Computed values

HfNH in Pnma; optB86b-vdW; volume: 10.5 Å³ per atom
SrP$_3$ in C2/m; r²SCAN+rVV10; volume: 21.9 Å³ per atom
ThAl$_2$CaO$_6$ in P2$_1$/m; r2SCAN meta-GGA; volume: 10.5 Å³ per atom
AuHf$_2$B$_3$ in Cmcm; r2SCAN meta-GGA; volume: 11.9 Å³ per atom
La$_2$MgTiO$_6$ (lanthanum magnesium titanate) in P2$_1$/c; r2SCAN meta-GGA; volume: 12.2 Å³ per atom; vs experiment: volume = 12.10 Å³/atom (diffraction)
VTa$_3$P$_4$ in Pmm2; DFT (PBEsol); volume: 14.8 Å³ per atom
InSe$_3$ in P1; r²SCAN+rVV10; volume: 28.9 Å³ per atom
Mo$_3$S$_7$Br$_4$ in R$\bar{3}$m; r²SCAN+D4; volume: 28.1 Å³ per atom
Sn$_2$ZnCdN$_4$ in Pc; r²SCAN+rVV10; volume: 14.4 Å³ per atom
Na3Li(SO4)2 in P-1; r²SCAN+rVV10; volume: 11.5 Å³ per atom
AlRuNi$_4$Te$_2$ in I4/mmm; r2SCAN meta-GGA; volume: 17.4 Å³ per atom
Au$_3$AgPd$_4$Ni$_2$ in C2/m; r2SCAN meta-GGA; volume: 15.2 Å³ per atom